Calculated properties

formula & symmetry & experiment & functional & result \\
\hline
strontium oxide Sr27O26 & Fm-3m & - & HSE06 & formation energy from the elements -2.69 eV atom⁻¹ \\
Mo4TiHf12Sc7N24 & P1 & - & r²SCAN & cell volume per atom 11.2 A^3/atom \\
BiCa16Si7O31F & Cm & - & PBE0 & cell volume per atom 14.0 A^3/atom \\
Mg3NF3 & Pm-3m & volume 10.71 Å³/atom (diffraction) & r2SCAN+rVV10 & cell volume per atom 10.5 A^3/atom \\
hafnium molybdenum oxide Hf5Mo3O19 & P-1 & - & r²SCAN & cell volume per atom 12.0 A^3/atom \\
TbBiCu2O2S2 & P4mm & - & HSE06 & cell volume per atom 15.7 A^3/atom \\
tungsten rhenium silicide W2ReSi6 & Fmmm & - & r²SCAN & bulk elastic modulus 237 GPa \\
LiHgBO3 & P-6 & - & a fit to the RPA's screening (on r2SCAN's bands) & inverse screening length 1.37 Å⁻¹ \\
Th-Mn-Ir compound Th2MnIr2 & Immm & - & r²SCAN & calculated density 13.86 g/cm3; energy relative to the most stable decomposition products 84 meV atom⁻¹; energy of cohesion 6.64 eV atom⁻¹; N(EF) 0.59 per eV per atom \\
bismuth hafnium tin oxide Bi2Hf35Sn11O96 & P2 & - & r²SCAN & magnetic moment 0.00 μB per atom \\
TiVO5H & P21/c & - & r2SCAN+U+rVV10 & formation energy from the elements -2.43 eV atom⁻¹ \\
Li2GdScNb20O32 & P1 & - & r²SCAN & elastic modulus 148 GPa \\